Calculations on the (0 1 0) facet of hafnium titanium vanadium oxide HfTi₂VO₈ [Immm] (9.8 Å slab) with r²SCAN yield a magnetization M of 0.08 μB/atom.
With r2SCAN+D3(BJ), we obtain for the titanium sulfide TiS₃ [P2₁/m] an a of 4.978 Å, a lattice constant b of 3.396 Å and a length of lattice vector c of 8.782 Å. In the lab, it shows a = 4.948, b = 3.379, c = 8.748 Å (single crystal, single-crystal X-ray diffraction, on the paper's own axes).
With PBEsol, we obtain for the Cu_Ni defect (site 2 of 4) in Pd-Ni compound PdNi₇ [P4/mmm] (14.3% Cu-doped) an a of 2.527 Å, a length of lattice vector c of 13.87 Å, an average of the 12 shortest interatomic distances from the doping site of 2.497 Å and a change in cell volume per atom of 0.901 %.
With HSE06, we obtain for the (100) surface of Ni5Ge [Cmmm] (10.6 Å film) (remark: doubtful: it includes the strain energy of another functional's geometry) a surface energy σ of 1.82 J/m².
With SevenNet-0 (machine-learned potential), we obtain for the potassium tin fluoride KSnF₃ [R3̄] a B0 of 14 GPa.
Calculations on Ni₄La₂Sb₂CN [C2/m] with r²SCAN yield a ρ of 7.822 g/cm3, a mean nearest-neighbour distance of 2.134 Å, an a of 12.03 Å, a lattice constant b of 3.961 Å, a length of lattice vector c of 6.973 Å and a β angle of the conventional unit cell of 90.80 deg.
With r2SCAN+SOC, we obtain for the (0 1 0) facet of indium palladium antimonide InPd₄Sb₃ [Imm2] (5.6 Å slab) a workfunction of 4.75 eV.
Calculations on the In_Mg defect (9-fold site) in Ba-Ca-Mg compound Ba₃CaMg₄ [P4/mmm] (1 in every 16 substituted) with PET-OMat-S (machine-learned potential) yield a substitution energy of -0.89 eV.